First-principles data

- NaTlO2 (#166): PET-OMAD-S (machine-learned potential) orientation-averaged phonon thermal conductivity at room temperature 4.652 W m-1 K-1, κ_L (⊥ c, 300 K) 5.223 W m-1 K-1, lattice contribution to the c-axis thermal conductivity at room temperature 3.511 W m-1 K-1, κ_l,avg (300 K, no isotope scattering) 4.657 W m-1 K-1
- half-Heusler TiNiGe (#216), 12 GPa: PET-OMat-S (machine-learned potential) orientation-averaged phonon thermal conductivity at room temperature 28.16 W m-1 K-1, κ_l,avg (300 K, no isotope scattering) 30.83 W m-1 K-1
- Be2SeS (P-4m2), 3 + 3 superlattice: GGA-PBEsol orientation-averaged phonon thermal conductivity at room temperature 61.47 W m-1 K-1, κ_L (⊥ c, 300 K) 74.44 W m-1 K-1, lattice contribution to the c-axis thermal conductivity at room temperature 35.52 W m-1 K-1, κ_l,avg (300 K, no isotope scattering) 86.51 W m-1 K-1
- marcasite-type FeSe2 (Pnnm), +2.4% biaxial strain in the (100) plane: PET-MAD-S 1.6 (machine-learned potential) orientation-averaged phonon thermal conductivity at room temperature 22.09 W m-1 K-1, κ_l,avg (300 K, no isotope scattering) 25.98 W m-1 K-1; vs expt.: unstrained FeSe2 (Pnnm): thermal conductivity = 7.96 W/(m K) (polycrystal, 99.7% dense, 300 K, less the electrons' part, laser flash)
- 2H-SiC (P63mc): PET-MAD-S 1.6 (machine-learned potential) orientation-averaged phonon thermal conductivity at room temperature 465.1 W m-1 K-1, κ_L (⊥ c, 300 K) 491.2 W m-1 K-1, lattice contribution to the c-axis thermal conductivity at room temperature 413.0 W m-1 K-1, κ_l,avg (300 K, no isotope scattering) 510.6 W m-1 K-1; vs expt.: SiC (6H, P63mc): thermal conductivity = 4.9 W/(cm K) (in the basal plane, 298 K), thermal conductivity = 273 W/(m K) (single crystal, along c, 300 K, semi-insulating); SiC (phase not stated): thermal conductivity = 5 W/(cm K)
- half-Heusler ScNiSb (F-43m), at 5 GPa: PET-OMat-S (machine-learned potential) orientation-averaged phonon thermal conductivity at room temperature 16.75 W m-1 K-1, κ_l,avg (300 K, no isotope scattering) 17.36 W m-1 K-1; vs expt.: ScNiSb (F-43m) at ambient pressure: thermal conductivity = 8.1 W/(m K) (295 K, measured total)
- cristobalite-like boron phosphate: PET-OMAD-S (machine-learned potential) orientation-averaged phonon thermal conductivity at room temperature 46.07 W m-1 K-1, κ_L (⊥ c, 300 K) 49.04 W m-1 K-1, lattice contribution to the c-axis thermal conductivity at room temperature 40.12 W m-1 K-1, κ_l,avg (300 K, no isotope scattering) 46.28 W m-1 K-1
- wurtzite ZnO (P63mc): PET-OMAD-S+D3(BJ) (machine-learned potential) orientation-averaged phonon thermal conductivity at room temperature 42.46 W m-1 K-1, κ_L (⊥ c, 300 K) 39.42 W m-1 K-1, lattice contribution to the c-axis thermal conductivity at room temperature 48.54 W m-1 K-1, κ_l,avg (300 K, no isotope scattering) 47.16 W m-1 K-1; vs expt.: thermal conductivity = 0.54 W/(cm K), or 54 W/(m K) (wurtzite, approximate value), thermal conductivity = 60 W/(m K) (wurtzite, in the basal plane), thermal conductivity = 54 W/(m K) (single crystal, along c, 300 K)
- alpha-quartz silica: PET-OMat-S+D3(BJ) (machine-learned potential) orientation-averaged phonon thermal conductivity at room temperature 8.137 W m-1 K-1, κ_L (⊥ c, 300 K) 6.000 W m-1 K-1, lattice contribution to the c-axis thermal conductivity at room temperature 12.41 W m-1 K-1, κ_l,avg (300 K, no isotope scattering) 8.158 W m-1 K-1; vs expt.: thermal conductivity = 8.8 W/(m K) (quartz, soil mineral component), thermal conductivity = 6.21 W/(m K) (single crystal, in the basal plane, 300 K, TPRC recommended value from compiled measurements), thermal conductivity = 12 W/(m K) (α-quartz, along c, 273 K)
- ScAl2N3 (#156): PET-OMAD-S+D3(BJ) (machine-learned potential) orientation-averaged phonon thermal conductivity at room temperature 105.3 W m-1 K-1, κ_L (⊥ c, 300 K) 125.7 W m-1 K-1, lattice contribution to the c-axis thermal conductivity at room temperature 64.27 W m-1 K-1, κ_l,avg (300 K, no isotope scattering) 105.4 W m-1 K-1
- Zn2SiO4 (zinc silicate) (#227): PET-OMat-S (machine-learned potential) orientation-averaged phonon thermal conductivity at room temperature 6.857 W m-1 K-1, κ_l,avg (300 K, no isotope scattering) 6.993 W m-1 K-1
- MgZnSSe (#156), 3 GPa: PET-MAD-S 1.6+D3(BJ) (machine-learned potential) orientation-averaged phonon thermal conductivity at room temperature 13.28 W m-1 K-1, κ_L (⊥ c, 300 K) 14.06 W m-1 K-1, lattice contribution to the c-axis thermal conductivity at room temperature 11.71 W m-1 K-1, κ_l,avg (300 K, no isotope scattering) 14.28 W m-1 K-1
- zinc-blende aluminum arsenide: GGA-PBEsol orientation-averaged phonon thermal conductivity at room temperature 73.40 W m-1 K-1, κ_l,avg (300 K, no isotope scattering) 73.40 W m-1 K-1; vs expt.: thermal conductivity = 0.91 W/(cm K) (zincblende, 300 K)
- cubic strontium chloride: PET-MAD-S 1.6 (machine-learned potential) orientation-averaged phonon thermal conductivity at room temperature 2.640 W m-1 K-1, κ_l,avg (300 K, no isotope scattering) 2.658 W m-1 K-1; vs expt.: thermal conductivity = 2.2074 W/(m K) (ceramic, 299.01 K, 99% dense, hot pressed with 3 vol% TiO2, corrected for radiation and TiO2, radial heat flow)
- wurtzite GeC (P63mc), -1% biaxial strain in the (0001) plane: PET-OMAD-S+D3(BJ) (machine-learned potential) orientation-averaged phonon thermal conductivity at room temperature 282.6 W m-1 K-1, κ_L (⊥ c, 300 K) 294.0 W m-1 K-1, lattice contribution to the c-axis thermal conductivity at room temperature 259.6 W m-1 K-1, κ_l,avg (300 K, no isotope scattering) 953.4 W m-1 K-1
- rhombohedral aluminum carbide, +2.25% strain applied along the [0001] axis: PET-OMat-S (machine-learned potential) orientation-averaged phonon thermal conductivity at room temperature 21.32 W m-1 K-1, κ_L (⊥ c, 300 K) 22.49 W m-1 K-1, lattice contribution to the c-axis thermal conductivity at room temperature 19.00 W m-1 K-1, κ_l,avg (300 K, no isotope scattering) 21.38 W m-1 K-1
- BN (boron nitride) (#216), (110)-plane biaxial strain: +3%: PET-OMat-S (machine-learned potential) orientation-averaged phonon thermal conductivity at room temperature 521.4 W m-1 K-1, κ_l,avg (300 K, no isotope scattering) 1047 W m-1 K-1; vs expt.: unstrained BN (zinc blende, F-43m): thermal conductivity = 7.4 W/(cm K) (300 K, highest experimentally achieved)
- zinc-blende CdTe (F-43m): GGA-PBEsol orientation-averaged phonon thermal conductivity at room temperature 6.021 W m-1 K-1, κ_l,avg (300 K, no isotope scattering) 6.165 W m-1 K-1; vs expt.: thermal conductivity = 7.5 W/(m K) (300 K)
- chalcopyrite magnesium germanium phosphide: PET-OMAD-S+D3(BJ) (machine-learned potential) orientation-averaged phonon thermal conductivity at room temperature 12.14 W m-1 K-1, κ_L (⊥ c, 300 K) 11.84 W m-1 K-1, lattice contribution to the c-axis thermal conductivity at room temperature 12.73 W m-1 K-1, κ_l,avg (300 K, no isotope scattering) 12.51 W m-1 K-1
- ordered Sc0.5In0.5N (#115), +2.4% strain applied along the [001] axis: PET-MAD-S 1.6 (machine-learned potential) orientation-averaged phonon thermal conductivity at room temperature 62.91 W m-1 K-1, κ_L (⊥ c, 300 K) 71.76 W m-1 K-1, lattice contribution to the c-axis thermal conductivity at room temperature 45.22 W m-1 K-1, κ_l,avg (300 K, no isotope scattering) 63.22 W m-1 K-1
- half-Heusler lithium zinc phosphide: GGA-PBEsol (remark: doubtful) orientation-averaged phonon thermal conductivity at room temperature 9.683 W m-1 K-1, κ_l,avg (300 K, no isotope scattering) 9.893 W m-1 K-1
- MgMoN2 (#194), (0001)-plane biaxial strain: -1%: PET-MAD-S 1.6 (machine-learned potential) orientation-averaged phonon thermal conductivity at room temperature 55.82 W m-1 K-1, κ_L (⊥ c, 300 K) 68.81 W m-1 K-1, lattice contribution to the c-axis thermal conductivity at room temperature 29.86 W m-1 K-1, κ_l,avg (300 K, no isotope scattering) 69.84 W m-1 K-1
- ordered Ga0.25Al0.75As (#156): PET-OMat-S (machine-learned potential) orientation-averaged phonon thermal conductivity at room temperature 36.64 W m-1 K-1, κ_L (⊥ c, 300 K) 40.74 W m-1 K-1, lattice contribution to the c-axis thermal conductivity at room temperature 28.45 W m-1 K-1, κ_l,avg (300 K, no isotope scattering) 36.94 W m-1 K-1
- wurtzite cadmium selenide (#186): PET-OMat-S (machine-learned potential) orientation-averaged phonon thermal conductivity at room temperature 8.495 W m-1 K-1, κ_L (⊥ c, 300 K) 8.024 W m-1 K-1, lattice contribution to the c-axis thermal conductivity at room temperature 9.437 W m-1 K-1, κ_l,avg (300 K, no isotope scattering) 8.677 W m-1 K-1; vs expt.: thermal conductivity = 7.498 W/(m K) (295 K, photopyroelectric diffusivity and effusivity), thermal conductivity = 6.2 W/(m K) (hexagonal, point group 6mm, single crystal, in the basal plane, 293 K), thermal conductivity = 6.9 W/(m K) (hexagonal, single crystal, along c, undoped)
- MgCd2Te3 (#119): PET-OMat-S (machine-learned potential) orientation-averaged phonon thermal conductivity at room temperature 4.790 W m-1 K-1, κ_L (⊥ c, 300 K) 5.081 W m-1 K-1, κ_l,avg (300 K, no isotope scattering) 4.874 W m-1 K-1
- KLiSe (#129), (110)-plane biaxial strain: +0.75%: PET-MAD-S 1.6 (machine-learned potential) orientation-averaged phonon thermal conductivity at room temperature 3.440 W m-1 K-1, κ_L (⊥ c, 300 K) 4.153 W m-1 K-1, lattice contribution to the c-axis thermal conductivity at room temperature 2.015 W m-1 K-1, κ_l,avg (300 K, no isotope scattering) 3.574 W m-1 K-1
- ordered In0.25Al0.75P (#215): PET-OMat-S (machine-learned potential) orientation-averaged phonon thermal conductivity at room temperature 29.04 W m-1 K-1, κ_l,avg (300 K, no isotope scattering) 29.12 W m-1 K-1
- wurtzite GaN (P63mc), -1.5% biaxial strain in the (0001) plane: PET-MAD-S 1.6 (machine-learned potential) orientation-averaged phonon thermal conductivity at room temperature 237.7 W m-1 K-1, κ_L (⊥ c, 300 K) 238.8 W m-1 K-1, lattice contribution to the c-axis thermal conductivity at room temperature 235.6 W m-1 K-1, κ_l,avg (300 K, no isotope scattering) 323.6 W m-1 K-1; vs expt.: GaN (P63mc): thermal conductivity = 2 W/(cm K), or 200 W/(m K) (single crystal, 1e+18 carriers per cm³, in the basal plane, 298 K, n-type, laser flash); unstrained GaN (P63mc): thermal conductivity = 200 W/(m K) (along c); unstrained GaN (wurtzite, P63mc): thermal conductivity = 2 W/(cm K)
- ordered Ge0.25Si0.75 (#156), (0001)-plane biaxial strain: +0.8%: PET-OMat-S (machine-learned potential) orientation-averaged phonon thermal conductivity at room temperature 61.95 W m-1 K-1, κ_L (⊥ c, 300 K) 68.79 W m-1 K-1, lattice contribution to the c-axis thermal conductivity at room temperature 48.27 W m-1 K-1, κ_l,avg (300 K, no isotope scattering) 69.33 W m-1 K-1; vs expt.: Ge0.25Si0.75 (alloy, amorphous): thermal conductivity = 0.76 W/(m K) (298 K, sputtered film, out-of-plane), thermal conductivity = 0.76 W/(m K) (298 K, cross-plane, sputtered film)
- GaCl3 (gallium trichloride) (#167): PET-OMAD-S (machine-learned potential) orientation-averaged phonon thermal conductivity at room temperature 1.925 W m-1 K-1, κ_L (⊥ c, 300 K) 1.622 W m-1 K-1, lattice contribution to the c-axis thermal conductivity at room temperature 2.530 W m-1 K-1, κ_l,avg (300 K, no isotope scattering) 1.931 W m-1 K-1
- K4BeSb2 (#166): PET-OMat-S (machine-learned potential) (remark: doubtful) orientation-averaged phonon thermal conductivity at room temperature 0.783 W m-1 K-1, κ_L (⊥ c, 300 K) 0.792 W m-1 K-1, lattice contribution to the c-axis thermal conductivity at room temperature 0.767 W m-1 K-1, κ_l,avg (300 K, no isotope scattering) 0.784 W m-1 K-1
- ordered AlP0.5Sb0.5 (#115): PET-OMat-S+D3(BJ) (machine-learned potential) orientation-averaged phonon thermal conductivity at room temperature 32.31 W m-1 K-1, κ_L (⊥ c, 300 K) 35.01 W m-1 K-1, lattice contribution to the c-axis thermal conductivity at room temperature 26.91 W m-1 K-1, κ_l,avg (300 K, no isotope scattering) 32.97 W m-1 K-1